compound  symmetry  theory  volume [Å³/atom]  expt.
GaIn₃P₄  #6  HSE06  24.3  -
cubic CuCs₂SbCl₆  -  HSEsol  27.4  -
imiterite (Ag2HgS2)  P21/c  r2SCAN+rVV10  20.2  volume = 20.34 Å³/atom (diffraction)
CuPt₃Zr₅  #193  r²SCAN  18.9  -